1. Ca$_{2}$SCl$_{2}$ (space group #166): r2SCAN+D3(BJ) bulk modulus B 25 GPa
2. stannite CZGeS (space group #121), tungsten-for-zinc substitution (W$_{Zn}$), sublattice concentration 1/4: r²SCAN substitution energy E$_{sub}$ 3.18 eV
3. ordered GaTe$_{0.5}$Se$_{0.5}$ (space group #62): LDA theoretical lowest direct bandgap 0.441 eV [experiment: GaTe0.5Se0.5 (alloy, monoclinic, C2/m): band gap 1.8 eV (nanostructure, photoluminescence)]
4. Hf2InB2 (space group Cmmm), (110) surface, 12.1 Å film: LDA work function φ 3.93 eV